Calculated properties

Q: What does revPBE give for rhombohedral YAlO3 (yttrium orthoaluminate) (R-3, No. 148)?
A: The volume is 12 Å³/atom.
Experimentally, YAlO3 (P63/mmc) has a volume of 12.34 Å³/atom (diffraction).

Q: What does PBEsol give for W2GeSi3 (C2/m) (+1.5% uniaxial strain along [100], other dimensions held)?
A: The mean distance to the nearest neighbour is 2.624 Å, the shortest distance from W to its first shell of neighbours is 2.616 Å and the longest distance from W to its first shell of neighbours is 2.695 Å.

Q: What does PBE+D3(BJ) give for hexagonal Mo3ReS8 (P-6m2, No. 187) ((0001) plane strained biaxially by +3%)?
A: The volume is 18 Å³/atom.

Task: estimate the r2SCAN result for tetragonal KFeF3 (potassium iron(II) fluoride) (P4/mmm, No. 123) (at a pressure of 1.5 GPa).
Answer: largest spin moment on one atom 3.694 μB
Experiment gives KFeF3 (perovskite, Pm-3m) at ambient pressure an ordered moment of 4.4 μB (for Fe, neutron diffraction).

Q: What does LDA give for rhombohedral ScGaN2 (R-3m, No. 166)?
A: The mean electron mass is 0.49 m_e.

Task: estimate the optB88-vdW result for ScSbSe2Te (R3m) (remark: without LO-TO splitting).
Answer: top optical phonon 245 cm-1

Q: What does PBE give for alpha-Si3N4 (P31c) (+1% biaxial strain in the (0001) plane, other dimensions held)?
A: The calculated band gap is 4.5 eV.
Experiment gives unstrained Si3N4 (P31c) an optical gap of 5.6 eV (powder, diffuse reflectance edge).

Q: What does TPSS give for tetragonal WCo3PtNi3 (P-4m2, No. 115) (remark: doubtful: it includes the strain energy of another functional's geometry)?
A: The energy of formation is 0.0 eV/atom.

Q: What does SevenNet-l3i5 (machine-learned potential) give for hexagonal La3ScGe3 (P-6m2, No. 187)?
A: The elastic constant C44 is 37.45 GPa.

Task: estimate the PET-OMAD-S (machine-learned potential) result for monoclinic GeSi3C3Sn (Cm, No. 8) ((001) plane strained biaxially by +2.25%).
Answer: energy relative to the unstrained cell 11.71 meV/atom and mean in-plane stress, positive in tension 5.792 GPa

Q: What does HSE06@PBE give for monoclinic Si5GeN8 (Cc, No. 9)?
A: The calculated band gap is 5.8 eV.

Q: What does PBE give for alpha-tantalum?
A: The density of states within about 0.2 eV of the Fermi level is 1.347 states/eV per atom, the mean Fermi velocity is 5.900 10⁵ m/s, the shear modulus (Hill average) is 66.14 GPa, the Young's modulus (Hill average) is 178.4 GPa, the elastic constant C11 is 266.5 GPa and the elastic constant C12 is 162.0 GPa.
Measurements on it find a shear modulus of 69.2 GPa (bcc, polycrystal, 298 K), a Young's modulus of 185 GPa (annealed), a C11 of 261 GPa (bcc) and a C12 of 156 GPa (single crystal, 298 K).

Q: What does r2SCAN give for Hf4CN2 (Cmme)?
A: The volume is 13 Å³/atom.

Q: What does r2SCAN give for orthorhombic LaNbO4 (lanthanum niobate) (Pmc2_1, No. 26)?
A: The calculated band gap is 3.1 eV.
In the lab, LaNbO4 (monoclinic fergusonite, C2/c) shows a band gap of 4.35 eV (powder, UV-vis diffuse reflectance).

Q: What does r²SCAN+D3(BJ) give for Ga4Se3S (P3m1)?
A: The calculated band gap is 1.6 eV.

Q: What does MACE-MPA-0 (machine-learned potential) give for monoclinic Mo12Pt2AgAl (P2/m, No. 10)?
A: The lowest optical phonon at the zone centre (negative if imaginary) is 38.92 cm⁻¹.